PBEsol+D3(BJ) gives triclinic Cl5 H2 In1 (P1, no. 1) an atomic volume of 21.8 Å3/atom.
r2SCAN+D3(BJ)-ATM predicts that orthorhombic ordered In0.75Al0.25Sb (Amm2, no. 38) has an atomic volume of 33.2 Å3/atom.
vdW-DF3-opt1 predicts that tetragonal Pt1 S1 (P4_2/mmc, no. 131) has an atomic volume of 18.5 Å3/atom. In experiments on Pt1 S1 (P42/mmc), the volume is 18.36 Å³/atom (diffraction).
GGA-PBEsol predicts that gamma-Sr2GeSe4 has an atomic volume of 28.2 Å3/atom. Experimentally, it has a volume of 28.70 Å³/atom (diffraction).
r2SCAN+D3(BJ) predicts that SnPt2S4Se2 (P3m1) (-3% uniaxial strain along [1-100]) has an atomic volume of 20.8 Å3/atom.
PET-OMat-S (machine-learned potential) gives gray tin (Sn) (uniaxially strained by -0.8% along [001]) an atomic volume of 36.7 Å3/atom. Experimentally, unstrained Sn (Fd-3m) has a volume of 34.19 Å³/atom (diffraction).
LDA gives L1₁-ordered PtCu an atomic volume of 13.0 Å3/atom.
GGA-PBEsol gives hexagonal As1 C2 Nb3 (P6_3/mmc, no. 194) an atomic volume of 13.0 Å3/atom.
GGA-PBEsol predicts that WCdAl2 (I4/mmm) (remark: doubtful: it relaxed to a cell whose proportions differ from the given one's by over 8%) has an atomic volume of 16.1 Å3/atom.
PET-MAD-S 1.6 (machine-learned potential) gives cubic Ca1 Zn2 (Fd-3m, no. 227) an atomic volume of 19.7 Å3/atom.
optB86b-vdW predicts that rhombohedral Al1 Fe2 Ni2 (R-3m, no. 166) has an atomic volume of 11.5 Å3/atom.
LDA gives BaCaOS (P63mc) an atomic volume of 24.3 Å3/atom.
PET-MAD-S 1.6 (machine-learned potential) gives tetragonal Mo3 Ta1 W2 (P4/mmm, no. 123) an atomic volume of 16.2 Å3/atom.
GGA-PBEsol predicts that trigonal C1 Sc2 (P-3m1, no. 164) has an atomic volume of 17.6 Å3/atom.
r²SCAN gives hexagonal Cu4 La1 Pt1 (P-6m2, no. 187) an atomic volume of 16.2 Å3/atom.
PET-OMAD-S (machine-learned potential) gives rhombohedral ordered Na2S0.5Se0.5 (R-3m, no. 166) an atomic volume of 24.5 Å3/atom.
MS-PBEl predicts that CuAgCdSnS4 (I-4) has an atomic volume of 23.3 Å3/atom.
PET-OMAD-S (machine-learned potential) predicts that orthorhombic Mo1 Zn3 (Pmm2, no. 25) has an atomic volume of 14.3 Å3/atom.
HSE06+D3(BJ) predicts that TiSnS4 (Cm) has an atomic volume of 20.1 Å3/atom.
r²SCAN gives rhombohedral Cr1 F6 Y1 (R-3, no. 148) ((0001) in-plane biaxial strain of -4.5%) an atomic volume of 15.4 Å3/atom.
GGA-PBEsol predicts that TiTa2C2 (Immm) (remark: doubtful: it relaxed to a cell whose proportions differ from the given one's by over 8%) has an atomic volume of 12.5 Å3/atom.
GGA-PBEsol gives orthorhombic Ag1 Pd2 Pt2 Sr1 (Imm2, no. 44) an atomic volume of 18.0 Å3/atom.
MS0 predicts that Pt3Ni2Au (P4/mmm) (remark: doubtful) has an atomic volume of 13.8 Å3/atom.
GAM gives tetragonal As1 In2 Li1 S2 (I-4m2, no. 119) an atomic volume of 26.0 Å3/atom.
mBEEF predicts that beta-cristobalite SiO2 (I-42d, no. 122) (uniaxially strained by +2% along [100]) has an atomic volume of 15.6 Å3/atom. Experimentally, unstrained SiO2 (P3221) has a volume of 12.55 Å³/atom (diffraction).
HSE predicts that orthorhombic Fe2 Mg3 Mn1 Pt6 (Cmmm, no. 65) (remark: not the ground state) has an atomic volume of 15.2 Å3/atom.
PET-OMAD-S (machine-learned potential) gives InGa3N4 (Amm2) (+2% biaxial strain in the (001) plane) an atomic volume of 12.6 Å3/atom.
LDA predicts that rhombohedral ordered SnS0.25Se0.25Te0.5 (R-3m, no. 166) (at 3 GPa) has an atomic volume of 25.9 Å3/atom.
GGA-PBEsol gives orthorhombic Ba1 F4 Mg1 (Cmcm, no. 63) an atomic volume of 14.2 Å3/atom. Measurements on Ba1 F4 Mg1 (Cmc21) find a volume of 14.43 Å³/atom (10 K, diffraction).
GGA-PBEsol predicts that rhombohedral Al1 Lu1 O6 Y2 (R-3, no. 148) ((10-10) in-plane biaxial strain of +2%) has an atomic volume of 12.4 Å3/atom.
GGA-PBEsol predicts that monoclinic As1 In4 N1 P2 (Cm, no. 8) has an atomic volume of 23.2 Å3/atom.
SG4 gives cubic Cu1 Ga1 Mg1 Pt1 (F-43m, no. 216) an atomic volume of 14.3 Å3/atom.